formula & space group & system & method & remark & result & observed \\
\hline
CuOSc$_{3}$ & P4/mbm, tetragonal & - & r²SCAN+D3(BJ) & - & ΔH$_{f}$ -1.4 eV atom⁻¹ & - \\
pyrochlore KO$_{3}$Ta & - & - & GGA-PBEsol & - & electron band mass 0.65 mₑ & KO3Ta (perovskite, Pm-3m): electron mass = 0.8 m_e (density-of-states, Seebeck coefficient) \\
Te$_{2}$Ti & P6$_{3}$/mmc, hexagonal & - & rev-vdW-DF2 & - & ΔH$_{f}$ -0.6 eV atom⁻¹ & Te2Ti (P-3m1): formation enthalpy = -50.9 kcal/mol \\
Re$_{2}$S$_{5}$SnTe & P3m1, trigonal & - & r²SCAN+D3(BJ) & - & volume 21 Å³ per atom & - \\
AlB2-type B$_{2}$Hf & P6/mmm, hexagonal & under uniaxial strain of +2% in the [0001] direction & GGA-PBEsol & - & electronic density of states near the Fermi level (within about 0.2 eV) 0.101 states/eV per atom; E$_{strained}$ − E$_{unstrained}$ 5.019 meV/atom; axial stress under uniaxial loading (tensile positive) 8.414 GPa & - \\
Ge$_{2}$MoZr$_{2}$ & P4/mbm, tetragonal & - & r²SCAN & - & electronic density of states near the Fermi level (within about 0.2 eV) 0.307 states/eV per atom & - \\
C$_{10}$H$_{18}$Br$_{2}$N$_{4}$S$_{2}$Sn & P-1, triclinic & - & r²SCAN+D3(BJ) & - & volume 11 Å³ per atom & volume = 11.75 Å³/atom (293 K, diffraction) \\
InLi$_{7}$ & P-1, triclinic & - & GGA-PBEsol & without LO-TO splitting & highest optical phonon frequency at Γ 350 cm⁻¹ & - \\